Simulation summary

Within r2SCAN with HSE06 band edges, Mo on B's site in zinc-blende BP (space group F-43m) is found to have a highest stable charge of 1 e and a lowest stable charge of -1 e.

Within r2SCAN meta-GGA, Cl_O–H_i in monoclinic ZrO2 (space group P21/c) (charge +2, at a 3-fold site of O, C1 symmetry, atom: the defect's H, with 1 O and 1 Zr as neighbours) is found to have a bond angle O-H-Zr of 66 degrees, a distance H···O (to the nearest acceptor that the O-H faces) of 1.96 Å, a distance O···O (to the nearest acceptor that the O-H faces) of 2.6 Å and an angle O-H···O (to the nearest acceptor that the O-H faces) of 121 degrees.

the step in which adsorbed CCHOH and adsorbed O react to give adsorbed CCHO and adsorbed OH on Ru(0001) was studied in rev-vdW-DF2, where its O-H distance in the transition state (breaking bond) equals 1.31 Å, its H-O distance in the transition state (forming bond) equals 1.15 Å, its magnitude of the transition state's imaginary frequency (rigid slab) equals 565 cm-1, its net Bader charge on the adsorbate in the transition state equals -1.14 e and its zero-point correction to the forward barrier equals -0.13 eV.

Within transition-state theory on r2SCAN+rVV10 (no better than guessing on published processes), the initial uptake of MoCl5 after the inhibitor acetic acid (100 Pa; a layer with a one-molecule gap in each cell wherever it stays) on bare Ru(0001) surface relative to amorphous SiO2 with 4.1 OH nm⁻² (precursor at 10 Pa) (remark: this method missed its lab check on sticking probabilities; first steps on ideal surfaces, not a film's selectivity; one patch of a glass that a learned potential made; the slab has a lower form; this approach missed its lab check on selectivity; uptake on Ru(0001) is rough) is found to have a log10 of the uptake rate on Ru(0001) over that on SiO2 (250 °C) of 6.4.

Within r2SCAN meta-GGA, AlNbRu2 (space group Fm-3m) is found to have a lattice constant a of 6.154 Å. In experiments on AlNbRu2 (Fm-3m), a = 6.135 Å (diffraction).

the gas-phase dissociative electron attachment e⁻ + SiEt(OMe) → Si(OMe) + C2H5⁻ was studied in B2GP-PLYP-D3(BJ)//ωB97X-D3(BJ) (remark: not checked against measurements), where its thermochemical threshold energy at 0 K equals 3.21 eV.

An O atom (bonded to 2 In and 1 Ga; 3.80 Å from the defect) at interstitial H (charge -1; as a hydroxyl; nearest metals Ga at 2.4 Å, In at 2.6 Å, In at 2.6 Å, Zn at 3.0 Å and Ga at 3.2 Å) in a-InGaZnO4 (cooling rate 270 K/ps) was studied in r2SCAN meta-GGA (remark: such values missed their lab check; a learned potential made the glass; it may ionize in a larger cell; metals trap two of the electrons, and in HSE06 such forms are almost never as stable as charge +1; includes a lasting rearrangement of the glass), where its quadrupole coupling C_Q of ¹⁷O equals 4.51 MHz and its field-gradient asymmetry η equals 0.57.

gaseous WF5(NH2) was studied in PBE0-D3(BJ), where its dipole moment equals 3.84 D, its HOMO energy equals -9.41 eV, its theoretical HOMO-LUMO gap equals 5.44 eV, its zero-point energy equals 100.4 kJ/mol, its standard entropy at 298 K equals 387 J/(mol K) and its harmonic wavenumber of the strongest infrared band equals 693 cm-1.

Si(110), with one H on each top Si atom, after adsorbing 1.6 H per nm² (1.25 nm² cell) was studied in r2SCAN+rVV10 (remark: a rebuilt layer, which a real surface needn't reach), where its mean Bader charge (added H bonded to 1 Si) equals -0.68 e and its mean H-Si bond length (added H bonded to 1 Si) equals 1.493 Å.

Within optB88-vdW//rev-vdW-DF2, the reaction Mo(cyclo[CCHCHCHCH])* → Mo* + cyclo[CCHCHCHCH]* on Mo(321) (remark: the same calculation in rev-vdW-DF2 missed its lab check) is found to have an activation barrier from the adsorbed reactant of 0.36 eV.

an isolated pair of neutral Nb and Tc atoms (lowest electronic state found, spin-unrestricted) was studied in scalar-relativistic MP2 (remark: unlike r2SCAN's), where its net number of unpaired spins (0.45 Å apart) equals 0.00, its net number of unpaired spins (0.5 Å apart) equals 0.00, its net number of unpaired spins (0.6 Å apart) equals 0.00 and its net number of unpaired spins (0.7 Å apart) equals 0.00.

Within rev-vdW-DF2//r2SCAN+rVV10, adsorption structure of SiH4 on dehydrated a-SiO2 bearing 1.4 free OH nm⁻² and strained, surface-exposed silicon atoms (coverage 0.69 per nm², reacted: split into SiH3 (on O) and H (on Si), 1 Si-H bond opened) (remark: the same calculation in r2SCAN+rVV10 missed its lab check; one small patch, and a learned potential made the glass; the surface is metastable, as it has a lower form; other products may be lower) is found to have a reactive adsorption energy from the gas (negative if exothermic) of -1.40 eV.

CH3NCNCH3* → CH3NCNCH2* + H* on the Si-terminated CoSi2(111) surface was studied in RPBE//rev-vdW-DF2, where its activation barrier from the adsorbed reactant equals 1.66 eV and its energy of the transition state relative to the gas-phase reactant equals 0.37 eV.

gaseous GeMe3Et (name: ethyltrimethylgermane) was studied in ωB97M-V//ωB97X-D3(BJ), where its C 2p share of the orbital emptied by vertical ionization equals 64 %, its Ge 4p share of the orbital emptied by vertical ionization equals 17 %, its H 1s share of the orbital emptied by vertical ionization equals 15 % and its root-mean-square radius of the orbital emptied by vertical ionization equals 2.0 Å.

A Ga atom (bonded to 4 O at 1.82 to 1.88 Å) (the lower in coupling of 2 such) in amorphous Ga-Zn oxide (Ga:Zn = 1:2) (defect-free, quenched sample 2) was studied in HSE06 on r2SCAN geometries (remark: such values missed their lab check; a learned potential made the glass), where its quadrupole coupling C_Q of ⁷¹Ga equals 7.9 MHz.

The reaction N-H* + MoCl5 → N-MoCl4* + HCl at a full inhibitor layer of CF3COOH (bound by CF3COOH + NH2* → C2O2F3* + NH3; 3.4 per nm²) on NH2/NH-terminated amorphous Si3N4 (4.3 NH2/nm², 4.3 NH/nm²) (1.16 nm² cell) was studied in optB88-vdW//r2SCAN+rVV10 (remark: not checked against measurements; its edge-sharing tetrahedra may be unusually reactive; one patch of a glass that a learned potential made; the slab has a lower form), where its transition-state energy (relative to the separated reactants) equals 1.29 eV, its activation barrier (from the adsorbed state) equals 2.12 eV, its shift of the transition-state energy by the inhibitor (inhibited less uninhibited surface, each at its best site) equals 2.31 eV, its reaction energy (from the separated reactants to the adsorbed products) equals -0.47 eV and its reaction energy (from the separated reactants to the separated products) equals -0.22 eV.

Within transition-state theory on r2SCAN+rVV10, the reaction C2H2N3* + H2 → triazole + H* at a full inhibitor layer of 1,2,4-triazole (bound by triazole + OH* → C2H2N3* + H2O; 2.7 per nm²) on amorphous Al2O3 with 7.2 OH per nm² (1.11 nm² cell, gas at 10 Pa) (remark: this method missed its lab check on layers' densities and losses; one patch of a glass that a learned potential made; the slab has a lower form) is found to have a log10 of the net rate per site in s⁻¹, ignoring competing reactions (150 °C) of -29.0, a log10 of the net rate per site in s⁻¹, ignoring competing reactions (250 °C) of -23.0, a log10 of the net rate per site in s⁻¹, ignoring competing reactions (350 °C) of -18.8 and a log10 of the net rate per site in s⁻¹, ignoring competing reactions (450 °C) of -15.9.

Within scalar-relativistic CCSD(T), an isolated neutral Sr–Nb atom pair (lowest electronic state found, classical scattering by the repulsive part of the potential, by centre-of-mass energy) (remark: not checked against measurements; less sure, as one determinant describes the pair poorly) is found to have a momentum-transfer cross section (at 100 eV) of 4.94 Å², a momentum-transfer cross section (at 300 eV) of 3.11 Å², a momentum-transfer cross section (at 1000 eV) of 1.66 Å² and a momentum-transfer cross section (at 3000 eV) of 0.858 Å².

Within HSE06 hybrid DFT, In on Hf's site in monoclinic HfO2 (space group P21/c) (charge 0, spin 1/2, about C1 symmetry) (remark: a lower, rearranged state exists) is found to have a net spin on all the Hf atoms of -0.03 electrons, a net spin on all the In atoms of 0.00 electrons and a net spin on all the O atoms of 1.03 electrons.

Within r2SCAN with HSE06 band edges, the Ni_i defect in LiNbO3-type TaLiO3 (remark: a lower state may be missing; less sure for a partly filled d or f shell; the host's gap is unsure) is found to have a transition level above valence band (+2/0) of 4.26 eV and a transition level below conduction band (+2/0) of 1.18 eV.

Within r2SCAN meta-GGA, an O atom (bonded to 1 Ga and 2 Zn; 3.97 Å from the defect) at an O vacancy holding one H (charge +1; as H on metal; the missing O was bonded to 2 Ga and 1 Zn; nearest metals Zn at 1.9 Å, Ga at 2.1 Å, Ga at 2.2 Å, Ga at 3.2 Å and Zn at 3.2 Å) in Ga-Zn-O in the amorphous phase (Ga:Zn at. ratio 1:1) (remark: such values missed their lab check; a learned potential made the glass) is found to have a quadrupole coupling C_Q of ¹⁷O of 5.08 MHz and a field-gradient asymmetry η of 0.32.

Within r2SCAN+rVV10, the etch reaction LiF(s) + C2H6(g) → Li(C2H5)(g) + HF(g) of LiF (bulk) (space group Fm-3m) is found to have an overall reaction energy per atom removed of 5.86 eV.

Within r2SCAN on PBEsol geometries, randomly distributed Si vacancies in TiSi (space group Pnma) (3.1 per 100 lattice sites, or 6% of the Si sites) is found to have a rough share of the projected density of states at the Fermi level (on Ti) of 97 % and a rough share of the projected density of states at the Fermi level (on Si) of 3 %.

Within r2SCAN+rVV10//rev-vdW-DF2, the Cp-covered Al3Ti(110) surface terminated by Al (1.4 nm² cell) (remark: not checked against measurements) is found to have a mean formation energy per adsorbate (0.7 per nm², against CH4(g) and H2(g)) of 5.94 eV, a mean formation energy per adsorbate (1.4 per nm², against CH4(g) and H2(g)) of 5.95 eV, a mean formation energy per adsorbate (2.1 per nm², against CH4(g) and H2(g)) of 5.99 eV, a mean formation energy per adsorbate (2.9 per nm², against CH4(g) and H2(g)) of 6.05 eV, a mean formation energy per adsorbate (3.6 per nm², against CH4(g) and H2(g)) of 6.14 eV and a mean formation energy per adsorbate (4.3 per nm², against CH4(g) and H2(g)) of 6.21 eV.

A Ga atom (neighbours O at 1.80, 1.85 and 1.89 Å; nearest metal Ga at 2.83 Å; 1.79 Å from the defect) with the most spin in its sphere at an O vacancy (charge +1; the missing O was bonded to 3 Ga; nearest metals Ga at 1.8 Å, Ga at 1.8 Å, Ga at 2.4 Å, Ga at 3.3 Å and Zn at 3.4 Å) in In-Ga-Zn oxide (amorphous, 1:2:1 metal atomic ratio) was studied in LAK on r2SCAN geometries (remark: a learned potential made the glass; this form is never the stable one in HSE06), where its net s spin on the atom (in its PAW sphere) equals 0.063 electrons, its net p spin on the atom (in its PAW sphere) equals 0.085 electrons and its net d spin on the atom (in its PAW sphere) equals 0.011 electrons.

the surface reaction Al(CH3)2(ads) + RhF6(ads) → Al(CH3)2F(ads) + RhF5(ads) on Al/Rh-terminated RhAl(110) was studied in harmonic transition-state theory on r2SCAN+rVV10//rev-vdW-DF2 (remark: the same calculation in rev-vdW-DF2 missed its lab check on barriers; only an estimate, as no saddle converged), where its log10 of the backward rate constant in s⁻¹ (300 °C, per site at unit coverages) equals -25.4.

BH2(ads) → BH(ads) + H(ads) on the Cu(111) surface was studied in r2SCAN+rVV10//rev-vdW-DF2 (remark: not checked against measurements), where its reaction energy (each species adsorbed separately) equals 0.23 eV.

O interstitial in 1:3:2 (In:Ga:Zn) amorphous In-Ga-Zn oxide (at a site where it rests at charge 0 as a peroxide ion, with O bonded to Ga at 1.88 Å, Zn at 2.08 Å, and O bonded to Ga at 1.84 Å) was studied in HSE06 hybrid DFT (remark: a learned potential made the glass; not checked against measurements, and a related check on crystals missed; a single hole may be bound too weakly; one site in one model), where its effective correlation energy U equals -0.47 eV.

a freestanding (110)-oriented Hf0.5Zr0.5O2 thin film 8 cation layers thick, cut from the ferroelectric orthorhombic Pca2_1 phase (polar axis c, Hf and Zr in alternate planes, with 5 H2O taken up on each face per 37 Å² cell) was studied in one-shot HSE06 on r2SCAN+rVV10 orbitals and geometries (remark: not checked against measurements; some molecules are loosely bound and turn easily; sensitive to the arrangement of H; the k-mesh can miss a band edge), where its electron affinity (from the bulk band edge, mean of both faces) equals 0.67 eV.

Within optB88-vdW//rev-vdW-DF2, the step in which adsorbed Ti(NH)Cl and adsorbed H react to give adsorbed Ti(NH) and adsorbed HCl on N/Ti-terminated TiN(100) (remark: the same calculation in rev-vdW-DF2 missed its lab check; the saddle is only one stage's, and another may be higher; freeing the products takes more than this barrier; a lower minimum lies just before the saddle; DFT didn't follow the whole path; a reactant or product has no intact minimum) is found to have an activation barrier from the separately adsorbed reactants of 2.48 eV.

Within RPA@PBEsol//r2SCAN+rVV10, NH3 adsorbed on fluorinated β-Ga2O3(010), with 2.9 terminal F and 8.7 bridging F per nm² (coverage 0.73 per nm², intact) (remark: not checked against measurements; the surface is metastable, as it has a lower form; a bond of the surface opens) is found to have an adsorption energy (negative if bound) of -2.08 eV.

Within ωB97M-V without VV10//ωB97X-D3(BJ), gaseous TaCl4(OCH2CF3) (name: tetrachloro(2,2,2-trifluoroethoxo)tantalum) is found to have a dipole moment of 2.51 D.